{"compound": "Tm2Ag4Zn3", "space_group": "Fmmm", "method": "r2SCAN meta-GGA", "remark": "4f moments left out", "total magnetic moment per atom [Bohr magnetons per atom]": 0.00}
{"compound": "Hf2SeS3", "space_group": "R-3m", "method": "r2SCAN+rVV10", "mass per unit volume [g/cm^3]": 6.22, "energy above the lowest-energy combination of other phases [meV atom⁻¹]": 10, "cohesive energy (E_coh) [eV per atom]": 5.95}
{"compound": "Ca2Mg2WSb2O12", "space_group": "C2/m", "method": "r2SCAN meta-GGA", "ΔHf [eV per atom]": -2.45}
{"compound": "NbMoO5(OH)", "space_group": "Pc", "method": "r2SCANh", "total magnetic moment per atom [Bohr magnetons per atom]": 0.00}
{"compound": "RbBiTi2O6", "space_group": "Amm2", "method": "r2SCAN meta-GGA", "remark": "without LO-TO splitting", "highest Γ-point phonon frequency [cm-1]": 850}
{"compound": "AgIn2PS2", "space_group": "I-4m2", "method": "r2SCAN+rVV10", "V/N [Å3/atom]": 24.7}
{"compound": "CsAu(IO3)4", "space_group": "C2", "method": "r2SCAN meta-GGA", "mass per unit volume [g/cm^3]": 5.39, "energy above the lowest-energy combination of other phases [meV atom⁻¹]": 5, "cohesive energy (E_coh) [eV per atom]": 2.86}
{"compound": "beta-ZrNBr", "method": "r2SCAN+D4", "ΔHf [eV per atom]": -1.95}
{"compound": "ReB2-type WB2", "space_group": "P6_3/mmc", "method": "phonons alone in r2SCAN, at 300 K", "r2SCAN electron mean free path at room temperature [nm]": 27.2}
{"compound": "CuGaGe2P4", "space_group": "I-4", "system": "temperature: 300", "method": "r2SCAN meta-GGA", "lattice thermal conductivity along the most conductive direction at room temperature (BTE, r2SCAN) [W/(m·K)]": 51.66, "lattice contribution to the thermal conductivity along the least conducting axis at room temperature, calculated by solving the BTE with the r²SCAN functional [W/(m·K)]": 48.54, "anisotropy factor κ_lat(max)/κ_lat(min) at room temperature from the BTE with the r2SCAN meta-GGA": 1.06, "average lattice thermal conductivity κL at room temperature without isotope scattering (Boltzmann transport equation, r2SCAN) [W/(m·K)]": 54.83, "mean relative phonon linewidth at room temperature (BTE, r2SCAN) [%]": 0.6, "wave-like tunneling fraction of the lattice thermal conductivity at room temperature from the Boltzmann transport equation with r2SCAN [%]": 0.0}
{"compound": "HgGa2Se4", "space_group": "C2/m", "method": "a calculation of effective masses (r2SCAN on HSE06+D3's structure, without spin-orbit coupling)", "mh* along the lightest direction [mₑ]": 0.17, "maximum eigenvalue of the hole effective-mass tensor [mₑ]": 30.07, "splitting between the top two valence bands at the VBM [eV]": 0.10, "minimum energy separation to the next conduction band for states near the CBM [eV]": 0.06, "smallest separation ΔE_min to the next band for near-edge hole states [eV]": 0.01}
{"compound": "AlBr3", "space_group": "Imm2", "method": "r2SCAN+rVV10", "total magnetic moment per atom [Bohr magnetons per atom]": 0.00}
{"compound": "KLuF4", "space_group": "Cmcm", "method": "r2SCAN+rVV10", "total magnetic moment per atom [Bohr magnetons per atom]": 0.00}
{"compound": "BaPtBi", "space_group": "P63/mmc", "method": "r2SCAN meta-GGA", "ΔHf [eV per atom]": -0.88}
{"compound": "MgZn2-type BaMg2", "method": "r2SCAN meta-GGA", "V/N [Å3/atom]": 33.9, "experiment": "volume 34.04 Å³/atom (293 K, diffraction)"}
{"compound": "Ba2HgSbO6", "space_group": "R-3", "method": "r2SCAN meta-GGA", "width of the transparency window above the lowest plasmon [eV]": 0.98, "spectral bandwidth of optical hyperbolicity [eV]": 0.00, "C*": 31, "lightness L*": 28, "a* (+ red, − green)": 30, "yellowness (b*)": -9}
{"compound": "Ca2Pt3Si", "space_group": "R-3m", "method": "r2SCAN, from the Fermi surface", "directionally averaged Drude plasma energy [eV]": 4.92}
{"compound": "Zn2Te3O8", "space_group": "C2/c", "method": "r2SCAN+rVV10", "V/N [Å3/atom]": 14.4, "experiment": "volume 14.82 Å³/atom (diffraction)"}
{"compound": "AcPO4", "space_group": "P6_222", "method": "r2SCAN meta-GGA", "mass per unit volume [g/cm^3]": 5.07, "energy above the lowest-energy combination of other phases [meV atom⁻¹]": 47, "cohesive energy (E_coh) [eV per atom]": 6.33}
{"compound": "KNaRe2N4", "space_group": "P-3m1", "method": "r2SCAN meta-GGA", "total magnetic moment per atom [Bohr magnetons per atom]": 0.00}
{"compound": "Nd3B2N4", "space_group": "Immm", "method": "r2SCAN meta-GGA", "mass per unit volume [g/cm^3]": 7.02, "energy above the lowest-energy combination of other phases [meV atom⁻¹]": -10, "electronic density of states at the Fermi level N(EF) [per eV per atom]": 0.11, "experiment": "density 7.15 g/cm³ (orthorhombic, single crystal, calculated from X-ray cell)"}
{"compound": "Li2MgHg", "space_group": "F-43m", "method": "r2SCAN meta-GGA", "mass per unit volume [g/cm^3]": 5.43, "energy above the lowest-energy combination of other phases [meV atom⁻¹]": 6, "cohesive energy (E_coh) [eV per atom]": 1.63, "electronic density of states at the Fermi level N(EF) [per eV per atom]": 0.33}
{"compound": "KNaRhH5", "space_group": "Cm", "method": "DD-r2SCANH with spin-orbit coupling", "computed energy gap [eV]": 3.19}
{"compound": "Ti3Ni16Ru4P6", "space_group": "C2", "method": "r2SCAN meta-GGA", "V/N [Å3/atom]": 11.8}